Computed values

formula	symmetry	system	functional	remark	result	expt.
calcia	-	-	BEEF-vdW	-	isotropic shear modulus 73.2 GPa; isotropic Young's modulus 177 GPa; isotropic Poisson's ratio 0.207; elastic constant C11 193 GPa; elastic constant C12 54.6 GPa; elastic constant C13 54.6 GPa	shear modulus = 81 GPa, Young's modulus = 181 GPa (polycrystal, 273 K), Poisson's ratio = 0.223 (rock salt, 273 K, Hill average of single-crystal constants, ultrasonic pulse), C11 = 224 GPa (lime, single crystal, 298 K), C12 = 62.4 GPa (298 K, quoted from Dragoo and Spain)
rhombohedral zinc orthogermanate	R-3	-	B3LYP	-	volume 14 Å³ per atom	volume = 13.41 Å³/atom (diffraction)
cubic Au2HfAl	Fm-3m	-	optB88-vdW	-	formation energy -0.5 eV per atom	-
B2 TiCo	Pm-3m	-	revPBE+D3	-	magnetic moment 0.4 μB per atom	-
jadarite NaLiHSiB3O8	-	-	RPBE	-	bulk modulus 48 GPa	-
cubic ytterbium hexaboride	Pm-3m	-	DFT-r2SCAN	-	formation energy -0.5 eV per atom	-
rock-salt sodium iodide	-	-	revPBE	of the electrons alone, at long wavelengths	refractive index 1.77; birefringence 0.000	refractive index = 1.85 (298 K, Tl-activated)
KI	Fm-3m	-	DFT-HSE06	-	static dielectric constant 6	static permittivity = 5.09 (290 K)
brucite MDH	-	-	RPBE	it relaxed far from the starting structure	bulk modulus 17 GPa	bulk modulus = 46 GPa (Brillouin scattering)
indium monoarsenide	-	-	DFT-HSE06	-	isotropic shear modulus 29.9 GPa; isotropic Young's modulus 76.4 GPa; isotropic Poisson's ratio 0.279; elastic constant C11 83.9 GPa; elastic constant C12 44.4 GPa; elastic constant C13 44.4 GPa	shear modulus = 28 GPa, Young's modulus = 76 GPa (polycrystal), Poisson's ratio = 0.282 (isotropic average of measured elastic constants), C11 = 84.4 GPa (cubic), C12 = 45.3 GPa (cubic ZnS structure)
monoclinic disodium trititanate	P21/m	-	DFT-r2SCAN	-	lattice constant a 8.587 Å; lattice constant b 3.791 Å; lattice constant c 9.152 Å; cell angle β 101.74 degrees	-
L12 ScAl3	Pm-3m	-	r2SCAN+D4	-	isotropic shear modulus 82.3 GPa; isotropic Young's modulus 192 GPa; isotropic Poisson's ratio 0.168; elastic constant C11 202 GPa; elastic constant C12 43.5 GPa; elastic constant C13 43.5 GPa	shear modulus = 68.4 GPa (polycrystal, ultrasonic pulse echo), Young's modulus = 166 GPa (L1_2, 298 K), Poisson's ratio = 0.201
muriate of potash	-	-	revTPSS	-	lattice constant a 6.364 Å	a = 6.29 Å (300 K)
monoclinic samarium(III) oxide	C2/m	at the r2SCAN geometry	CAM-B3LYP	4f levels left out	calculated least direct gap 8.62 eV	Sm2O3 (B-form, C2/m): optical gap = 5.04 eV (film, 298 K, UV absorption edge)
orthorhombic indium monoiodide	Cmcm	-	DFT-HSE06	-	formation energy -0.5 eV per atom	formation enthalpy = -116.3 kJ/mol (298 K)
chalcopyrite lithium indium ditelluride	-	-	LAK	-	formation energy -0.8 eV per atom	-